According to GGA-PBEsol, AlB2-type CrB2 in P6/mmm has a mean density of states in a window of roughly ±0.4 eV centred on EF of 0.750 states/eV per atom, a spin polarization P close to the Fermi level of 43.52 % and a maximum local spin moment of 0.551 μ_B. Experimentally, it has an ordered moment of 0.5 μB (hexagonal C32 (AlB2-type), single crystal, for Cr, neutron scattering).
According to BEEF-vdW, a neutral V_Ge center (site 5 of 8) in SnGe₈C in Cm (30-atom supercell) (remark: doubtful: the cells may differ in a second way, such as a distortion that only some of them made, so their differences needn't come from the stated change) has a mean density of states in a window of roughly ±0.4 eV centred on EF of 0.226 states/eV per atom.
At the HSE06 level, Co₄Hf₃Si₄ in Immm shows a mean density of states in a window of roughly ±0.4 eV centred on EF of 0.412 states/eV per atom.
According to rev-vdW-DF2, PtRh in I4₁/amd has a mean density of states in a window of roughly ±0.4 eV centred on EF of 1.597 states/eV per atom.